Calculated properties

With r2SCAN, we obtain for Mo3ReS6Se2 (P3m1) a largest spin moment on one atom of 0.760 μB. Calculations on Mo6Fe4Ni2C (molybdenum iron nickel carbide) (No. 227) with PBE yield a largest spin moment on one atom of 1.560 μB. Calculations on CsLiCoF4 (P4/mmm) (at 4.5 GPa) with r2SCAN yield a largest spin moment on one atom of 2.494 μB. With PBE, we obtain for Ni2Ti2N3F3 (No. 146) ((0001) biaxial strain, ε∥ = +2%, ε⊥ = 0) a largest spin moment on one atom of 1.361 μB, an energy relative to the unstrained cell of 9.122 meV/atom and a mean in-plane stress, positive in tension of 6.559 GPa. With PBE, we obtain for MgMnPt4 (I4/mcm) a largest spin moment on one atom of 3.360 μB. Calculations on Ba3Ni2O5F2 (No. 139) with PBE+U yield a largest spin moment on one atom of 1.560 μB. With PBE+U, we obtain for AgNiPbO4 (silver nickel lead oxide) (No. 74) a largest spin moment on one atom of 1.670 μB. Calculations on Cs2FeGaS4 (cesium iron gallium sulfide) (No. 5) (+3% biaxial strain parallel to (001)) with r2SCAN yield a largest spin moment on one atom of 3.631 μB. Calculations on Eu4Rh7As6 (europium rhodium arsenide) (No. 229) with PBE+U yield a largest spin moment on one atom of 6.670 μB. Calculations on Na4CuPdF8 (sodium copper palladium fluoride) (No. 2) ((001) biaxial strain, ε∥ = +2.4%, ε⊥ = 0) with PBEsol yield a largest spin moment on one atom of 0.693 μB, an energy relative to the unstrained cell of 4.133 meV/atom and a mean in-plane stress, positive in tension of 1.999 GPa. Calculations on VBr2 (vanadium(II) bromide) (No. 164) (using the VI2 cell parameters) with HSEsol yield a largest spin moment on one atom of 2.707 μB. Calculations on VNbO4 (vanadium niobium oxide) (No. 119) (magnetic moments reversed on every other (101) plane) with PBE+rVV10L yield a largest spin moment on one atom of 1.541 μB. Calculations on La2FeAlO6 (lanthanum iron aluminum oxide) (No. 123) with LDA (remark: doubtful) yield a largest spin moment on one atom of 2.305 μB. Calculations on gurimite (barium orthovanadate) with r2SCAN yield a largest spin moment on one atom of 0.000 μB. With AM05, we obtain for HfTi2VO8 (P2) a largest spin moment on one atom of 0.709 μB. With PBE+U, we obtain for Cs2Ti6V2O17 (C2/m) a largest spin moment on one atom of 1.050 μB. Calculations on LiMnSn2F11 (lithium manganese tin fluoride) (No. 12) with PBE+U yield a largest spin moment on one atom of 4.670 μB. With HSE06, we obtain for Ba2TiFeO6 (barium titanium iron oxide) (No. 123) a largest spin moment on one atom of 3.486 μB. Calculations on ZnCdCu2F8 (zinc cadmium copper fluoride) (No. 67) with r2SCANh yield a largest spin moment on one atom of 0.807 μB. Calculations on cubic cobalt hexafluorozirconate (+2% biaxial strain parallel to (110)) with r2SCAN yield a largest spin moment on one atom of 2.622 μB, an energy relative to the unstrained cell of -48.58 meV/atom and a mean in-plane stress, positive in tension of 1.602 GPa. Calculations on CsCrBr3 (cesium chromium tribromide) (No. 12) with r2SCAN yield a largest spin moment on one atom of 3.495 μB. Calculations on TaNbCo4 intermetallic (No. 164) with PBE yield a largest spin moment on one atom of 0.850 μB. Calculations on NaMnSn3O8 (sodium manganese tin oxide) (No. 8) with PBE+U yield a largest spin moment on one atom of 3.880 μB. Calculations on Mn2BiCl (P-6m2) with PBE yield a largest spin moment on one atom of 3.944 μB. With PBE+U, we obtain for LiMnRhO4 (lithium manganese rhodium oxide) (No. 74) (under uniaxial strain of -2% in the [100] direction) a largest spin moment on one atom of 3.002 μB. Calculations on CsNiCl3 (cesium nickel chloride) (No. 194) with PBEsol+U yield a largest spin moment on one atom of 1.698 μB. In experiments on it, the ordered moment is 0.9 μB (for Ni, neutron diffraction). With r2SCAN, we obtain for Tl2Cr2As2O7 (No. 1) a largest spin moment on one atom of 2.920 μB. Calculations on Ni3SO6 (No. 146) (+1.5% biaxial strain parallel to (0001)) with rev-vdW-DF2+U (remark: not the ground state) yield a largest spin moment on one atom of 1.755 μB. Calculations on Hf2ZrVO8 (hafnium zirconium vanadium oxide) (No. 65) (-3.6% biaxial strain parallel to (001)) with vdW-DF yield a largest spin moment on one atom of 0.978 μB, an energy relative to the unstrained cell of 32.47 meV/atom and a mean in-plane stress, positive in tension of -12.58 GPa. With LDA, we obtain for W3Mo3Co7 intermetallic (No. 160) (remark: doubtful) a largest spin moment on one atom of 0.469 μB. Calculations on CsFeW2O8 (cesium iron tungsten oxide) (No. 165) with PBE+U yield a largest spin moment on one atom of 4.380 μB. Calculations on Mg2FeV2O8 (magnesium iron vanadium oxide) (No. 64) with r2SCAN yield a largest spin moment on one atom of 3.620 μB.